First-principles data

As measured, Ga0.25Al0.75N (alloy, wurtzite, P63mc) has a band gap of 5.25 eV (film, 300 K, deep-UV photoluminescence). G0W0@r2SCAN predicts that tetragonal ordered Ga0.25Al0.75N in I-42m (start: r²SCAN) has a minimum over k of Ec(k) − Ev(k) in r2SCAN-based G0W0 of 5.29 eV and a difference between the direct and fundamental band gaps (G0W0 from r2SCAN) of 0.01 eV.